Calculated properties

Compound, Space group, Case, experiment, Functional, Remark, Result
beta-indium monoselenide, "P63/mmc, hexagonal", "ultrathin sheet, 2 ML", "bulk InSe (P63/mmc): band gap = 1.27 eV (300 K, optical absorption)", PBE+D3, -, theoretical electronic band gap 1.18 eV
hexagonal MnPdGe, "P-62m, hexagonal", "(10-10)-oriented surface, film thickness 10.2 Å", -, GGA-PBEsol, -, mean distance to the closest neighbouring atom 2.534 angstrom; z_max − z_min of the slab's atomic positions 8.344 angstrom; minimum interatomic distance 2.426 angstrom
monoclinic AlBN2, "Cm, monoclinic", "O at the N position (O_N) (4-fold site), 1-in-16 replacement", -, LAK, doubtful: it includes the strain energy of another functional's geometry, ΔE_sub 0.47 eV
wurtzite AlP, P63mc, "(10-10) surface, 6.7 Å film", -, GGA-PBE, -, ionisation energy 5.76 eV
tetragonal Li3AgCl3Br, "I4mm, tetragonal", "(100)-oriented surface, film thickness 5.2 Å", -, HSE06@PBE, -, conduction band minimum below the vacuum level 2.77 eV
tetragonal Ag2NiSn, "P4/nmm, tetragonal", "Cd at the Ag position (Cd_Ag) (13-fold site), 12.5% Cd doping", -, r²SCAN, -, lattice constant a 4.239 angstrom; c 7.509 angstrom; average distance from the dopant site to its 13 nearest neighbors 2.924 angstrom; per-atom volume change ΔV/V_0 1.527 %
tetragonal Ru2RhCoAl4, "P4/mmm, tetragonal", -, -, SevenNet-0 (machine-learned potential), -, single-crystal elastic constant C44 65.49 GPa
rhombohedral ordered Zr0.5Ti0.5N, "R-3m, rhombohedral", "(11-20)-oriented surface, film thickness 9.3 Å", -, GGA-PBEsol, -, mean distance to the closest neighbouring atom 2.084 angstrom; z_max − z_min of the slab's atomic positions 7.657 angstrom; minimum interatomic distance 1.970 angstrom
tetragonal ordered AgIn0.5Al0.5Se2, "I-4, tetragonal", -, -, HSE06@PBE, -, theoretical max. energy gap near E_F 1.460 eV; theoretical E_gap (HOMO-LUMO) 1.460 eV
rhombohedral NiPt, "R-3m, rhombohedral", "(11-20)-oriented surface, film thickness 5.4 Å", -, GGA-PBE, -, surface formation energy 2.01 J/m2
C15 ZrMo2, -, -, a = 7.6 Å (C15), r²SCAN, -, lattice constant a 7.597 angstrom
chalcopyrite copper gallium selenide, "I-42d, tetragonal", "(110)-oriented surface, film thickness 7.9 Å", "bulk CuGaSe2 (chalcopyrite, I-42d): band gap = 1.65 eV (298 K)", DFT-LDA, -, theoretical lowest direct bandgap 1.200 eV
trigonal VAsBr, "P3m1, trigonal", "ultrathin sheet, 1 monolayer", -, DFT-LDA, -, magnetic moment per atom 0.33 μB/atom
tetragonal Sr2CuO4, "I4/mmm, tetragonal", "(001)-oriented surface, film thickness 12.1 Å", -, GGA-PBE, doubtful, electronic DOS in a window of about ±0.2 eV centered on the Fermi energy 0.335 states/eV per atom
orthorhombic CaZn4Cu, "Cmmm, orthorhombic", -, -, GGA-PBEsol, doubtful, mixing energy relative to CaCu5 and CaZn5 in the P6/mmm structure -23.52 meV atom⁻¹
tetragonal ordered Mg0.75Cd0.25Cu2, "P-4m2, tetragonal", "neutral antisite Cu on the Mg sublattice (Cu_Mg) (next to 12 Cu and 4 Mg), 24-atom host supercell, chemical potentials taken from the elemental phases", -, PET-OMAD-S (machine-learned potential), -, E_form 0.83 eV
rhombohedral ordered In0.25Ga0.75Sb0.25P0.75, "R3m, rhombohedral", -, -, WC, doubtful: the gap is so narrow that the bands may be inverted, hole effective mass m_h* harmonically averaged over directions 0.285 m₀
tetragonal ordered Hf0.5Zr0.5Zn, "P4mm, tetragonal", "(110)-oriented surface, film thickness 6.5 Å", -, GGA-PBE, -, surface formation energy 1.51 J/m2
monoclinic NiAuAg6In4, "Cm, monoclinic", -, -, PET-OMat-S (machine-learned potential), -, G_Hill 17.90 GPa; E_VRH 49.90 GPa; maximum zone-centre phonon frequency ω_max of the modelled cell 160.2 cm-1; mixing energy relative to NiAg3In2 and AuAg3In2 in the Pm structure -0.860 meV atom⁻¹; VRH Poisson's ratio 0.394; polycrystalline longitudinal sound velocity 3.188 km s⁻¹
monoclinic ScGaO3, "C2/m, monoclinic", -, -, GGA-PBEsol, -, average nearest-neighbor distance around Sc (CN = 6) 2.114 angstrom
orthorhombic Ca3In2As4, "Pnnm, orthorhombic", -, -, HSEsol, -, theoretical max. energy gap near E_F 0.794 eV; theoretical E_gap (HOMO-LUMO) 0.794 eV
cubic TiNbRu2, "Fm-3m, cubic", "(110)-oriented surface, film thickness 8.7 Å", -, SevenNet-0 (machine-learned potential), -, surface formation energy 1.32 J/m2
ScAlBr6, R-3, -, -, GGA-PBE, -, average volume per atom 28.1 Å^3/atom
orthorhombic TiMo, "Cmmm, orthorhombic", "(010)-oriented surface, film thickness 6.9 Å", -, DFT-LDA, -, work function Φ 5.13 eV
tungsten (W), -, "(001)-cut slab, thickness: approx. 14 Å", -, DFT-LDA, -, lattice constant a 3.143 angstrom; mean distance to the closest neighbouring atom 2.665 angstrom; vertical height h between the lowest and highest atoms 12.16 angstrom
gallium(III) arsenide (GaAs), -, "(110)-cut slab, ca. 8 Å thick, outermost arsenic exchanged for phosphorus", -, GGA-PBEsol, -, ionisation energy 5.23 eV
monoclinic ordered Sn0.125Ge0.125Si0.75O2, "C2, monoclinic", -, -, BLYP, doubtful: it includes the strain energy of another functional's geometry, mixing energy relative to GeSi3O8 and SnSi3O8 in the C2 structure -0.971 meV atom⁻¹
Zr5C2N3, C2/m, "(100) surface, 10.9 Å film", -, PET-MAD-S 1.6 (machine-learned potential), -, surface formation energy 2.03 J/m2
CsLiBr2, P4/nmm, -, -, PET-OMat-S (machine-learned potential), -, average volume per atom 34.7 Å^3/atom
tetragonal SnCuO2, "P4mm, tetragonal", "ultrathin sheet, 1 monolayer", -, SevenNet-0 (machine-learned potential), doubtful: it includes the strain energy of another functional's geometry, formation energy per atom -0.89 eV per atom
monoclinic ordered Sc0.6In0.2Al0.2N, "Cm, monoclinic", -, -, HSE06+D3(BJ), -, theoretical max. energy gap near E_F 2.011 eV; theoretical E_gap (HOMO-LUMO) 2.011 eV
tetragonal ordered In0.75Al0.25P, "P-4m2, tetragonal", "neutral O interstitial (O_i), 32-site supercell", -, GGA-PBEsol, -, maximum host-atom displacement Δr_max 0.512 angstrom